At the PBEsol level, the (11-20) surface of Sc4Au3In (R-3m) (9.6 Å film) shows a work function of 3.79 eV. At the PBEsol level, the ZnCaBa(110) surface (P4/mmm) (slab thickness = 10.9 Å) shows a surface energy of 0.48 J/m². According to PBEsol, cubic perovskite SrFeO3 (Pm-3m) has a bulk modulus of 168 GPa. In experiments on it, the bulk modulus is 146 GPa. According to HSE06, Si at the Sb position (site 1 of 4) in Al$_{7}$P$_{2}$AsSb$_{4}$ (R3m) (1-in-16 replacement) (remark: doubtful: differences from other cells or methods may come from unequal k-meshes, smearings or other settings) has a computed widest gap near the Fermi level of 0.949 eV. At the r2SCAN level, Pd at the Hf position in Hf$_{2}$S (P6$_{3}$/mmc) (2.08% Pd-doped) shows a lattice constant a of 3.377 Å, a lattice constant c of 11.76 Å, a mean distance from the doped site to its 3 nearest neighbours of 2.768 Å and a change in volume per atom of -0.138 %. According to r2SCAN+D3(BJ)-ATM, S at the P position in Rh$_{4}$SiP (R$\bar{3}$m) (1-in-4 replacement) (remark: doubtful) has a substitution energy of 1.15 eV. At the optB88-vdW level, ordered HfSe$_{1.75}$Te$_{0.25}$ (P3m1) shows a density of states within about 0.4 eV of the Fermi level of 0.173 states/eV per atom. According to PBEsol, a (10-10) film of Mg3RhCu2In3 (about 13 Å thick (on the ordered crystal's own axes), with Cd for the outermost In) has a mean distance to the nearest neighbour of 2.682 Å, a height between the outermost atoms of 11.43 Å and a distance from a replaced site to the nearest atom of the rest of the film of 2.669 Å. According to BLYP, IrO2 (P42/mnm) has a density of states within about 0.4 eV of the Fermi level of 0.517 states/eV per atom. According to sX-LDA, barium nickelate (P6₃mc) has a computed widest gap near the Fermi level of 3.124 eV and a computed gap between filled and empty levels of 3.124 eV. At the N12 level, a neutral missing S atom in In$_{2}$Ba$_{3}$O$_{4}$S$_{2}$ (I4/mmm) (33-atom supercell, referenced to the pure elements) (remark: doubtful: it includes the strain energy of another functional's geometry) shows a formation energy of 2.23 eV. According to r2SCAN+SOC, Ge2Si2C (Imm2) has a density of states within about 0.4 eV of the Fermi level of 0.077 states/eV per atom. According to r2SCAN+D3(BJ), the tetragonal GeP(110) surface (I4mm) (slab thickness = 10.0 Å) has a density of states within about 0.2 eV of the Fermi level of 0.327 states/eV per atom. At the r2SCAN level, neutral antisite Ni on the Te sublattice (NiTe) in Ni₂CuTeO₆ (R3) (40-atom supercell) (remark: doubtful) shows a mean outward shift of the defect site's first shell of neighbours of -0.008 Å and a largest shift of a host atom of 0.175 Å. According to PBEsol, the Sn$_{4}$PbS$_{5}$(100) surface (I4) (slab thickness = 9.1 Å) has an ionization energy of 4.32 eV. At the evGW0@r2SCAN level, Ag3AsS4 (Pmn21) shows a computed gap between filled and empty levels of 1.355 eV.